Formula & Symmetry & System & Method & Volume [Å³/atom] & experiment \\
\hline
Ca1 La1 Ni10 & Immm, no. 71 & - & r²SCAN & 13.7 & - \\
Lu2CoGa8 & P4/mmm & - & r²SCAN & 16.9 & - \\
Hf2 Rh2 Sn1 & P4/mbm, no. 127 & treated as non-magnetic & r²SCAN & 18.3 & - \\
Ca2 I1 Na1 O6 & P2$_{1}$/c, no. 14 & - & PBE & 13.2 & - \\
Al1 Cu1 S4 Sn1 & Imma, no. 74 & - & r²SCAN & 19.0 & - \\
Cu1 Li5 Te3 & P3m1, no. 156 & - & HSEsol & 21.2 & - \\
Cl6 Cu1 Se2 & P$\bar{1}$, no. 2 & - & r2SCAN+rVV10 & 25.7 & - \\
Cl6 Hg1 Mn1 Rb2 & Fm$\bar{3}$m, no. 225 & - & r2SCAN+U & 27.7 & - \\
Ag1 Ba1 F4 & Cmc2$_{1}$, no. 36 & - & r²SCAN & 16.8 & - \\
famatinite-type Cu$_{3}$SbSe$_{4}$ & - & - & HSE06 & 22.9 & volume = 22.59 Å³/atom (diffraction) \\
Co2 F12 K5 & C2/m, no. 12 & - & r2SCAN+U & 16.2 & - \\
Cr3 K1 S5 & C2/m, no. 12 & - & r²SCAN & 19.5 & - \\
B7 C1 Ce2 & Pmc2$_{1}$, no. 26 & - & PBE & 10.1 & - \\
O11 Sr1 Ta4 & P6$_{3}$22, no. 182 & - & HSE06 & 13.1 & volume = 13.05 Å³/atom (295 K, diffraction) \\
As4 K4 Ra2 Sn1 & P6$_{3}$, no. 173 & - & r2SCAN+rVV10 & 35.7 & - \\
Mo1 O3 Sr1 & Pm$\bar{3}$m, no. 221 & - & PBEsol & 12.3 & - \\
B2 Br8 S4 & P$\bar{1}$, no. 2 & - & r2SCAN+rVV10 & 27.4 & - \\
Br1 Hf2 S5 Sb1 & P2$_{1}$/m, no. 11 & - & PBE & 31.9 & - \\
CoOsIr & Ama2 & - & r²SCAN & 13.0 & - \\
Mn2 O3 & Pbcn, no. 60 & - & r2SCAN+U & 10.1 & Mn2 O3 (Ia-3): volume = 10.43 Å³/atom (diffraction) \\
InAlN2 & Pmc21 & - & r2SCAN+rVV10 & 12.7 & - \\
ordered Ba$_{0.25}$Ca$_{0.75}$Se & P$\bar{6}$m2, no. 187 & - & r²SCAN & 28.6 & - \\
GdAuPb & F-43m & - & r²SCAN & 26.7 & volume = 25.91 Å³/atom (diffraction) \\
FrCuF3 & Pbcn & - & r²SCAN & 19.2 & - \\